{"formula": "BeTe", "sg": "F-43m", "xc": "PBEsol+SOC", "calculated smallest direct gap [eV]": 3.283, "measured": "smallest direct gap = 4.2 eV"}
{"formula": "KBBF (KBe2BO3F2)", "sg": "R32", "case": "-1.5% biaxial strain in the (0001) plane", "xc": "PET-MAD-S 1.6 (machine-learned potential)", "volume [Å³/atom]": 11.6, "measured": "unstrained KBe2BO3F2 (R32): volume = 11.78 Å³/atom (diffraction)"}
{"formula": "ordered In0.5Ga0.5Te", "sg": "I222", "case": "(001) biaxial strain, ε = -1.5%", "xc": "DFT-PBE", "remark": "without LO-TO splitting", "highest zone-center phonon frequency [cm-1]": 198}
{"formula": "InGa3Se3S", "sg": "P3m1", "case": "at 2 GPa", "xc": "PBE+D3(BJ)", "mean electron effective mass [m_e]": 0.11}
{"formula": "AlB3N4", "sg": "P-43m", "xc": "PET-OMAD-S (machine-learned potential)", "volume [Å³/atom]": 7.0}
{"formula": "TaWCr2N2", "sg": "P4mm", "xc": "DFT-PBE", "remark": "doubtful", "volume [Å³/atom]": 11.0}
{"formula": "LaAlLu2O6", "sg": "Amm2", "xc": "PW91", "remark": "doubtful", "hole mass (harmonic mean over directions) [m_e]": 2.574}
{"formula": "NaCl-type cesium iodide", "xc": "DFT-PBEsol", "density [g/cm³]": 3.860, "mean distance to the nearest neighbour [Å]": 3.823, "lattice constant a [Å]": 7.646, "mean distance from the I site to its 6 nearest neighbours [Å]": 3.823, "measured": "a = 7.66 Å (β, rock-salt); CsI (Pm-3m): density = 4.526 g/cm³ (given as specific gravity)"}